First-principles data

Compound & Space group & Case & Method & Remark & Result & lab value \\
\hline
Na2RuBr6 & R-3 & - & optPBE-vdW & - & max. atomic spin moment m$_s$ 1.384 μB & - \\
NiMoF$_6$ & R$\bar{3}$ & +1.2% uniaxial strain along [0001] & DFT-PBEsol & - & max. atomic spin moment m$_s$ 1.515 μB; E$_{strained}$ − E$_{unstrained}$ 0.333 meV atom⁻¹; axial stress under uniaxial loading (tensile positive) 0.718 GPa & - \\
C10H24Cu2N4O8 & P-1 & at 0.5 GPa & r2SCAN+D4 & not the ground state & max. atomic spin moment m$_s$ 0.639 μB & - \\
SrV$_2$MoO$_8$ & C2/m & - & mTASK & - & max. atomic spin moment m$_s$ 1.572 μB & - \\
Na$_2$MnF$_6$ & P$\bar{3}$1m & spins alternating (10-10) planes & r2SCAN+rVV10 & - & max. atomic spin moment m$_s$ 2.571 μB; energy difference ΔE with respect to the ferromagnetically initialised state -0.15 meV per Mn atom & - \\
VPtSe₃Te & Cm & biaxial ε_∥ = +3%, (100) plane & MS-PBEl & - & max. atomic spin moment m$_s$ 1.409 μB & - \\
MnGeBr4 & C2/m & on the lattice of MnGeCl4 & r2SCAN-L & - & max. atomic spin moment m$_s$ 4.439 μB & - \\
LuMn$_4$Cu$_3$O$_{12}$ & Im$\bar{3}$ & on the lattice of LuV4Cu3O12 & hybrid DFT (HSE06) & doubtful & max. atomic spin moment m$_s$ 3.260 μB & - \\
UO$_2$Br & Cmcm & +1.6% uniaxial strain along [100] & rVV10 & - & max. atomic spin moment m$_s$ 0.878 μB; E$_{strained}$ − E$_{unstrained}$ 5.485 meV atom⁻¹; axial stress under uniaxial loading (tensile positive) 5.108 GPa & - \\
GaCoF6 & R-3 & - & hybrid DFT (HSE06) & - & max. atomic spin moment m$_s$ 3.343 μB & - \\
CdCoF$_5$ & Immm & spins alternating (110) planes & hybrid DFT (HSE06) & - & max. atomic spin moment m$_s$ 3.297 μB; relative energy (reference: run with ferromagnetic initial moments) -73.49 meV per Co atom & - \\
CdCr$_2$VO$_6$ & R3 & +2% uniaxial strain along [11-20] & DFT (r2SCAN) & - & max. atomic spin moment m$_s$ 2.576 μB; axial stress under uniaxial loading (tensile positive) 2.940 GPa & - \\
CeVO4 & I41/a & - & DFT-PBEsol & - & max. atomic spin moment m$_s$ 0.670 μB & - \\
CsCl-type NiO & - & - & N12-SX & not the ground state & max. atomic spin moment m$_s$ 1.511 μB & NiO (Fm-3m): ordered moment = 1.94 μB (for Ni, at 2 K, by neutron diffraction, on a powder) \\
BaMnSb2O8 & C2/m & spins up-up-down & DFT (r2SCAN) & - & max. atomic spin moment m$_s$ 2.790 μB; relative total energy (ferromagnetic start = 0) -4.882 meV per Mn atom & - \\
Co$_2$SbO$_6$ & P$\bar{3}$1m & - & hybrid DFT (HSE06) & - & max. atomic spin moment m$_s$ 0.245 μB & - \\
MgNiSn$_2$O$_6$ & R3 & spins ferromagnetic & DFT-PBEsol & - & max. atomic spin moment m$_s$ 1.570 μB & - \\
magnetite (Fe$_3$O$_4$) & - & +3% shear strain between [110] and [001] & DFT (r2SCAN) & - & max. atomic spin moment m$_s$ 3.822 μB & unstrained Fe3O4 (Fd-3m): ordered moment = 4 μB (powder, for Fe, 298 K, A (tetrahedral) site, room temperature uncertain) \\
O & P4$_2$/mnm & at 3 GPa & DFT (LDA) & - & max. atomic spin moment m$_s$ 0.625 μB & - \\
Au$_2$Co$_2$TeO$_6$ & C2/m & +1.5% biaxial strain in the (010) plane & OFR2 & - & max. atomic spin moment m$_s$ 2.593 μB & - \\
Sr$_2$IrO$_4$ & P4/mmm & - & DFT (LDA) & - & max. atomic spin moment m$_s$ 1.436 μB & Sr2IrO4 (I41/acd): ordered moment = 0.3 μB (for Ir) \\
Pb$_2$FeTaO$_6$ & Pmm2 & +1% uniaxial strain along [001] & hybrid DFT (HSE06) & not the ground state & max. atomic spin moment m$_s$ 4.216 μB & unstrained Pb2FeTaO6 (alloy, R3m): ordered moment = 3.08 μB (for Fe, 10 K, neutron powder diffraction) \\
Ca$_3$CoO & Pm$\bar{3}$m & spins parallel & hybrid DFT (HSE06) & - & max. atomic spin moment m$_s$ 1.925 μB & - \\
Ti$_3$VO$_8$ & Immm & +1.5% biaxial strain in the (100) plane & MS-PBEl & - & max. atomic spin moment m$_s$ 0.973 μB & - \\
VGeO$_4$ & I4$_1$md & - & DFT-PBEsol & - & max. atomic spin moment m$_s$ 0.842 μB & - \\
RbLiRhF$_6$ & P312 & - & DFT (r2SCAN) & - & max. atomic spin moment m$_s$ 0.657 μB & - \\
La4Ni3PtO10 & P-1 & - & DFT (r2SCAN) & - & max. atomic spin moment m$_s$ 1.624 μB & - \\
InFeGaF$_6$ & C2 & spins parallel & WC & - & max. atomic spin moment m$_s$ 3.635 μB & - \\
RbCoF3 & P-3m1 & - & PBE+U & - & max. atomic spin moment m$_s$ 2.820 μB & RbCoF3 (phase not stated): ordered moment = 3 μB (for Co, 4.2 K) \\
Co$_2$Pt & Cmcm & spins 90° spiral & DFT (LDA) & - & max. atomic spin moment m$_s$ 1.393 μB; ΔE with respect to the parallel-spin start 146.0 meV per Co atom & - \\
Ca$_3$NiTiO$_6$ & R$\bar{3}$c & - & DFT (r2SCAN) & - & max. atomic spin moment m$_s$ 1.609 μB & - \\
HfMnCrO$_6$ & P312 & on the lattice of TiMnCrO6 & hybrid DFT (HSE06) & - & max. atomic spin moment m$_s$ 2.864 μB & - \\